1. ZrNb3C3 in R3m, at 3 GPa: PET-OMat-S (machine-learned potential) lowest optical-branch frequency at the BZ center (negative for an imaginary mode) 86.72 1/cm
2. BaSr2O3 in Immm: DFT (PBEsol) Debye temperature from elastic wave velocities 378.9 K
3. ordered GeS0.2Se0.2Te0.6 in Cm, +2% biaxial strain parallel to (001), zero out-of-plane strain: r²SCAN+SOC computed electronic band gap 0.46 eV
4. Ba4PBiO in I4mm: r²SCAN+rVV10 volume per atom 34.6 Å³/atom
5. RhGaS in Pmn21, +2% uniaxial strain along [010]: AM05 volume per atom 16.0 Å³/atom
6. Mg3HgO4 in C2/m: DFT (PBEsol) lowest optical-branch frequency at the BZ center (negative for an imaginary mode) 82.07 1/cm
7. InO4W in Cmmm, under biaxial strain of +1% in the (001) plane: HSE06 hybrid DFT volume per atom 12.1 Å³/atom
8. B2 CuPd: DFT-LDA N(E) within ~0.2 eV of EF 0.989 states/eV per atom, mean Fermi velocity ⟨vF⟩ 3.020 10⁵ m/s
9. C2MoSc in P6_3/mmc: SG4 enthalpy of formation -0.44 eV/atom
10. La2O2Te (lanthanum oxytelluride) in I4/mmm: DFT (PBEsol) bulk modulus K 74 GPa
11. AgKLiTe4V in I-4: PET-MAD-S 1.6+D3(BJ) (machine-learned potential) (remark: without LO-TO splitting) highest phonon wavenumber at q = 0 (without LO–TO splitting) 312 1/cm
12. AlIn2N3 in P-3m1: r2SCAN meta-GGA lattice constant a 3.150 angstrom, unit cell dimension c 7.807 angstrom, crystal density 7.390 g/cm3, mean distance to the closest neighbouring atom 2.204 angstrom, shortest In–X distance (X in the first shell) 2.283 angstrom, largest In–ligand distance in the first coordination shell 2.311 angstrom
13. Cu2CoGeSe4 in I-42m: DFT (PBEsol) largest on-site spin moment 1.790 μ_B
14. CN2SiTa4 in Pmm2: DFT (PBEsol) crystal density 13.42 g/cm3, mean distance to the closest neighbouring atom 2.269 angstrom, lattice constant a 2.950 angstrom, lattice parameter b 6.157 angstrom, unit cell dimension c 5.395 angstrom, average Ta-site bond length (6 nearest neighbors) 2.336 angstrom
15. TiTe2 in I4/mmm: rVV10 enthalpy of formation -0.13 eV/atom; vs observed: TiTe2 (P-3m1): formation enthalpy -50.9 kcal/mol, or -0.736 eV/atom
16. P3Sc4Se in I4/mmm: DFT (PBEsol) volume per atom 18.4 Å³/atom
17. Co2HfSc in Fm-3m: HSE03 N(E) within ~0.2 eV of EF 0.391 states/eV per atom, spin polarization ratio near the Fermi energy 37.25 %, largest on-site spin moment 1.511 μ_B
18. CuLaP in P6_3/mmc: DFT (PBEsol) computed electronic band gap 0.00 eV
19. C2N4NbZr5 in Amm2: r²SCAN+SOC (remark: doubtful: it includes the strain energy of another functional's geometry) enthalpy of formation -1.15 eV/atom
20. ordered Mg0.5Zn0.5O in P6_3mc, at 9 GPa: GLLB-SC computed Eg^dir 4.069 eV; vs observed: Mg0.5Zn0.5O (alloy, P63mc): band gap 4.5 eV (film)
21. C2MgO6Pb in R-3, keeping the BaMgC2O6 lattice: HISS computed electronic band gap 6.30 eV
22. Ni3Sb in P6_3/mmc: DFT (PBEsol) ρ(300 K) 16.8 μΩ-cm
23. BaAl2O4 (barium monoaluminate) in C2: HSE06 hybrid DFT enthalpy of formation -3.22 eV/atom; vs observed: BaAl2O4 (P63): formation enthalpy -2324 kJ/mol (298 K, Kubaschewski's thermochemical tables)
24. BeGePAs in I212121, on the lattice of BeSnPAs: HSE06 hybrid DFT computed electronic band gap 1.56 eV
25. ordered Zn0.25Cd0.75Te in P3m1: DFT (PBEsol) harmonic mean of the directional hole effective masses 0.170 mₑ, GH 15.17 GPa, VRH Young's modulus 40.66 GPa, C11 62.59 GPa, C12 33.60 GPa
26. Ba4Cl4ISb in Cm, +1% uniaxial deformation along [010]: DFT (PBEsol) static dielectric constant ε0 9.9
27. ordered Mg0.5Zn1.5Ag in P6/mmm: DFT (PBEsol) bulk resistivity × MFP, basal plane 11.82 10⁻¹⁶ Ω m², bulk resistivity × MFP, c direction 10.12 10⁻¹⁶ Ω m², Poisson's ratio (Voigt–Reuss–Hill average) 0.297, polycrystalline longitudinal sound velocity 4.503 km s⁻¹, transverse elastic wave velocity in the polycrystal 2.421 km s⁻¹, Debye temperature from elastic wave velocities 314.5 K
28. antifluorite dicalcium silicide, +4.5% uniaxial deformation along [001]: WC computed electronic band gap 0.65 eV; vs observed: unstrained Ca2Si (Pnma): band gap 0.9 eV (298 K, from conductivity slope or optical absorption edge, not stated which)
29. BePb2Sn3Te6 in C2/m: HSE06 hybrid DFT computed electronic band gap 0.31 eV
30. CsCl-type ruthenium monosilicide, strained +1.12% in shear between [110] and [001]: HISS computed electronic band gap 0.00 eV; vs observed: unstrained RuSi (P213): band gap 0.26 eV (electrical transport)
31. CuSiY in P-6m2: DFT (PBEsol) crystal density 5.562 g/cm3, mean distance to the closest neighbouring atom 2.570 angstrom, lattice constant a 4.071 angstrom, unit cell dimension c 3.755 angstrom, average Cu-site bond length (3 nearest neighbors) 2.350 angstrom
32. ordered Sn0.125Ge0.25Si0.625 in R3m: SevenNet-l3i5 (machine-learned potential) volume per atom 22.9 Å³/atom